Calculated properties

crystal	space group	system	experiment	method	mean atomic volume [A^3/atom]
Co2B	I4/mcm	-	volume 8.85 Å³/atom (diffraction)	MACE-MPA-0 (machine-learned potential)	8.6
LaAgMgIn4	P4/mmm, #123	-	-	HSE12s	25.7
Ti4Se5	I4/m, #87	-	-	GFN1-xTB (tight binding)	19.8
Ba2SrO3	Immm	-	-	mBEEF	20.1
Hg3As2I2	C2/m, #12	at 3 GPa	-	HSE06+D3(BJ)	27.4
Pd3O8	R-3, #148	-	-	r²SCAN	11.0
ZnNiSb2	P-3m1, #164	-	-	vdW-DF3-opt2	19.8
CaMg3Se4	Cm, #8	-2.4% uniaxial strain along [010]	-	PBEsol	27.9